Calculated properties

[WC] rhombohedral ordered AlP0.75As0.25 (R3m), uniaxial [11-20] strain of +0.5% (remark: doubtful): mean electron mass = 0.33 m_e
[DFT-PBEsol] SnGeO4 (Cmmm), +2% biaxial strain in the (001) plane, other dimensions held: mean distance to the nearest neighbour = 1.957 Å, shortest distance from Sn to its first shell of neighbours = 2.048 Å, longest distance from Sn to its first shell of neighbours = 2.130 Å
[PBE0] half-Heusler CoTiSb (F-43m), +2.4% strain along the [110] axis, no transverse cell relaxation: computed smallest direct gap = 3.117 eV
[DFT-PBE] rhombohedral ordered AlP0.5Sb0.5 (R3m), biaxial ε∥ = +1%, (0001) plane: energy relative to the unstrained cell = 1.938 meV/atom, mean in-plane stress, positive in tension = 1.294 GPa
[optB88-vdW] hexagonal BN (P-6m2): bulk modulus = 142 GPa; vs expt.: BN (zinc blende, F-43m): bulk modulus = 400 GPa (300 K)
[DFT-PBEsol] monoclinic V2MnCoO7 (C2): density of states within about 0.4 eV of the Fermi level = 0.497 states/eV per atom, spin polarisation near the Fermi level = -46.75 %, largest spin moment on one atom = 3.598 μB
[PBE+D3(BJ)] hexagonal ReMoS4 (P-6m2), at p = 2 GPa: density of states within about 0.2 eV of the Fermi level = 0.515 states/eV per atom
[DFT-r2SCAN] tetragonal TaAlBa2O6 (P4/mmm) (remark: doubtful): mean electron mass = 0.45 m_e
[DFT-PBEsol] tetragonal AgNaBr2 (P4/mmm): mean electron mass = 0.22 m_e
[CHGNet 0.3.0+D3(BJ) (machine-learned potential)] ice VIII (H2O) (I4_1/amd), biaxial ε∥ = +1%, (001) plane: volume = 6.3 Å³/atom; vs expt.: unstrained H2O (I41/amd): volume = 6.20 Å³/atom (diffraction)
[DFT-PBE] MoS2, nanosheet, under an in-plane biaxial strain of +1.5%: lowest optical phonon at the zone centre (negative if imaginary) = 271.9 cm⁻¹
[PET-OMAD-S (machine-learned potential)] trigonal ordered Hg0.5Zn0.5Te (P3m1), biaxial ε∥ = +0.75%, (0001) plane: energy relative to the unstrained cell = 0.852 meV/atom, mean in-plane stress, positive in tension = 0.581 GPa
[DFT-r2SCAN] monoclinic Pd4TiCaP4 (C2/m): volume = 15.9 Å³/atom
[DFT-HSE06] trigonal Al2InP3 (P3m1): computed band gap = 2.02 eV
[RPBE] monoclinic ordered Mg0.25Cd0.5Zn0.25O (Pm): hole mass (harmonic mean over directions) = 0.500 m_e, shear modulus (Hill average) = 27.68 GPa, Young's modulus (Hill average) = 76.37 GPa, Poisson's ratio (Hill average) = 0.379, longitudinal speed of sound in a polycrystal = 5.177 km/s
[PET-OMAD-S (machine-learned potential)] orthorhombic NiTiGeSi (Pmn2_1): volume = 13.3 Å³/atom
[MACE-MPA-0 (machine-learned potential)] HfSe2, sheet, +1.6% uniaxial strain in its plane, at right angles to a shortest lattice vector (remark: without LO-TO splitting): top optical phonon = 205 cm-1
[PET-OMat-S (machine-learned potential)] orthorhombic VTaTiN3 (Imm2): volume = 9.8 Å³/atom
[TASK] zincblende ZnSe, biaxial ε∥ = +1%, (111) plane: computed smallest direct gap = 2.577 eV; vs expt.: unstrained ZnSe (cubic, F-43m): band gap = 2.8 eV
[SevenNet-l3i5 (machine-learned potential)] rhombohedral MoHfCSi (R3m): volume = 14.4 Å³/atom
[PBE+D3(BJ)] NbOI2 (C2), -1% uniaxial strain along [001]: lowest optical phonon at the zone centre (negative if imaginary) = 53.75 cm⁻¹
[MACE-MPA-0 (machine-learned potential)] hexagonal In2SrAs2 (P6_3/mmc), -3.6% strain along the [11-20] axis, no transverse cell relaxation (remark: without LO-TO splitting): top optical phonon = 196 cm-1
[rev-vdW-DF2] WSSe (P-6m2), P-6m2 order with 5% unlike pairs (remark: doubtful: it includes the strain energy of another functional's geometry): energy of formation = -0.77 eV/atom
[DFT-PBEsol] monoclinic Zn3CdMg2O6 (Cm): volume = 12.5 Å³/atom
[rev-vdW-DF2] orthorhombic ordered Sn0.5Ge0.5O (Pmc2_1): hole mass (harmonic mean over directions) = 0.576 m_e
[DFT-PBE] RhAuPb4 (I422): lattice constant a = 7.112 Å, lattice constant c = 5.875 Å, density = 12.61 g/cm³, mean distance to the nearest neighbour = 3.011 Å
[GFN1-xTB (tight binding)] rhombohedral SnCSi6 (R3m): volume = 19.8 Å³/atom
[DFT-r2SCAN] orthorhombic Ga2InSc2Y2N7 (Imm2), biaxial ε∥ = +1%, (010) plane: hole mass (harmonic mean over directions) = 0.466 m_e, energy relative to the unstrained cell = 2.809 meV/atom, mean in-plane stress, positive in tension = 3.649 GPa
[DFT-PBEsol] M'-YTaO4 (P2/c), +0.5% biaxial strain in the (100) plane: computed band gap = 3.97 eV; vs expt.: YTaO4 (P2/c): optical gap = 5.1 eV (at an unstated temperature, from absorption and luminescence, on a powder)
[DFT-PBE] orthorhombic CuPt5Mn6 (Pmmm), biaxial ε∥ = -1.6%, (010) plane: net moment = 2.11 μB/atom
[SevenNet-l3i5 (machine-learned potential)] tetragonal Ni2RuSi6 (I4/mmm): elastic constant C44 = 43.95 GPa, Poisson's ratio (Hill average) = 0.427, longitudinal speed of sound in a polycrystal = 6.353 km/s, transverse speed of sound in a polycrystal = 2.263 km/s, elastic Debye temperature = 318.3 K
[PBEsol0] α-CsPbI3 (Pm-3m): computed smallest direct gap = 2.567 eV